Simulation summary

Formula & Symmetry & System & lab value & Method & Remark & Static permittivity \\
\hline
anatase-type SnO2 & I41/amd & +2.4% biaxial strain in the (001) plane & unstrained SnO2 (P42/mnm): static permittivity = 9 (ceramic) & DFT-PBEsol & - & 10.3 \\
rock-salt GaN & Fm-3m & - & GaN (P63mc): static permittivity = 8.9 (300 K) & DFT-PBE & - & 77.7 \\
AlSb & F-43m & +3% biaxial strain in the (111) plane, other dimensions held & unstrained AlSb (F-43m): static permittivity = 12.04 & DFT-PBEsol & doubtful & 14.5 \\
Ba2ZnMoO6 & Fm-3m & - & - & DFT (r2SCAN) & - & 38.3 \\
HfSiC$_{2}$ & P6$_{3}$mc, No. 186 & - & - & DFT-PBEsol & doubtful & 16.8 \\
RbCl & Pm-3m & - & RbCl (Fm-3m): static permittivity = 5.1 & DFT-PBE & - & 9.2 \\
Ag2PtF6 & P-3m1 & - & - & DFT (r2SCAN) & - & 10.0 \\
Cs$_{2}$SeBr$_{6}$ & Fm-3m, No. 225 & -1.2% uniaxial strain along [111] & - & DFT-PBEsol & - & 8.1 \\
cubic BN & - & - & static permittivity = 7.1 (zincblende) & DFT (r2SCAN) & - & 6.9 \\
Be$_{2}$C & Fm-3m, No. 225 & +3% uniaxial strain along [110], other dimensions held & - & DFT-PBEsol & - & 15.5 \\
YCu2GaO4 & P-3m1 & - & - & DFT-PBEsol & doubtful & 12.2 \\
cubic CdS & F-43m, No. 216 & - & CdS (P63mc): static permittivity = 9.3 & DFT-PBE & doubtful & 10.3 \\
SnSi5Ge6 & C2 & - & - & DFT (r2SCAN) & doubtful & 14.1 \\
HfO$_{2}$ & Pca2$_{1}$, No. 29 & -1.6% uniaxial strain along [010] & HfO2 (orthorhombic ferroelectric, Pca21): static permittivity = 30 (approximate value, polycrystalline film) & DFT-PBEsol & - & 21.0 \\
K$_{2}$SiF$_{6}$ & Fm-3m, No. 225 & +1% biaxial strain in the (111) plane, other dimensions held & - & DFT (LDA) & - & 5.0 \\
A-La$_{2}$O$_{3}$ & - & - & static permittivity = 30 (approximate value) & DFT-PBE & - & 30.5 \\
zinc-blende ZnS & - & -1% biaxial strain in the (111) plane & unstrained ZnS (β, F-43m): static permittivity = 8.3 & DFT-PBE & - & 9.2 \\
Ruddlesden-Popper TiSr$_{2}$O$_{4}$ & I4/mmm, No. 139 & -1% biaxial strain in the (110) plane & unstrained TiSr2O4 (I4/mmm): static permittivity = 42 (polycrystal, microwave dielectric measurement) & DFT-PBE & - & 92.0 \\
matlockite (PbFCl) & P4/nmm, No. 129 & -4.5% uniaxial strain along [001] & - & DFT-PBEsol & - & 39.1 \\
willemite-II Si$_{3}$N$_{4}$ & - & +2% biaxial strain in the (001) plane & unstrained Si3N4 (phase not stated): static permittivity = 7.6 (commercial sintered ceramic (IRBAS)) & DFT-PBE & - & 9.5 \\
cubic CdF$_{2}$ & - & -2.4% biaxial strain in the (001) plane & unstrained CdF2 (Fm-3m): static permittivity = 8.33 (300 K, 100 kHz to 10 MHz) & DFT-PBEsol & - & 8.0 \\
Ba2SrO3 & P-3m1 & at 1 GPa & - & DFT-PBE & - & 38.7 \\
ordered Mg$_{0.2}$Zn$_{0.8}$O & C2/m, No. 12 & - & - & DFT (r2SCAN) & - & 20.4 \\
wurtzite ZnO & P63mc & - & static permittivity = 8.2 (wurtzite, clamped (constant strain), infrared reflectivity) & DFT-PBEsol & doubtful & 10.7 \\